Calculated properties

cubic Hf$_{3}$GeO$_{8}$ (space group No. 215) / DFT (r2SCAN) / volume 10.7 Å³/atom
monoclinic Ba$_{2}$W$_{3}$O$_{10}$ (space group No. 12) / r2SCAN+rVV10 / volume 13.4 Å³/atom
rhombohedral ThNF (thorium nitride fluoride) (space group No. 166) / r2SCAN+rVV10 / volume 15.6 Å³/atom
monoclinic Ru$_{2}$SeS$_{3}$ (space group No. 4) / r2SCAN+rVV10 / volume 15.5 Å³/atom
ZrSnO4 (space group P2/c) / hybrid DFT (HSE06) / volume 12.1 Å³/atom
mullite-type Bi$_{2}$Ga$_{4}$O$_{9}$ / r2SCANh / volume 12.9 Å³/atom; vs experimental value: volume = 12.65 Å³/atom (293 K, diffraction)
LiNi3AlO5 (space group C2/m) / r2SCAN+U / volume 8.7 Å³/atom
BaZnPF (space group P4/nmm) / r2SCAN+rVV10 / volume 20.0 Å³/atom; vs experimental value: volume = 20.42 Å³/atom (293 K, diffraction)
CuAu-ordered CuGaS2 (space group P-4m2) / hybrid DFT (HSE06) / volume 18.9 Å³/atom; vs experimental value: CuGaS2 (I-42d): volume = 18.72 Å³/atom (diffraction)
monoclinic Ag$_{2}$In$_{2}$TeS$_{3}$ (space group No. 5) / r2SCAN+rVV10 / volume 26.3 Å³/atom
orthorhombic La$_{4}$P$_{3}$Se (space group No. 65) / DFT (r2SCAN) / volume 28.0 Å³/atom
monoclinic InGa$_{2}$AlO$_{6}$ (space group No. 8) / DFT (r2SCAN) / volume 11.0 Å³/atom
Ag2HgSnSe4 (space group Pmn21) / r2SCAN+rVV10 / volume 27.7 Å³/atom; vs experimental value: volume = 27.13 Å³/atom (diffraction)
monoclinic Sc$_{8}$Se$_{3}$S$_{4}$ (space group No. 12) / DFT (r2SCAN) / volume 19.7 Å³/atom
triclinic CsCd (space group No. 2) / r2SCAN+rVV10 / volume 46.3 Å³/atom
orthorhombic Sc$_{3}$ZnC (space group No. 74) / DFT (r2SCAN) / volume 17.9 Å³/atom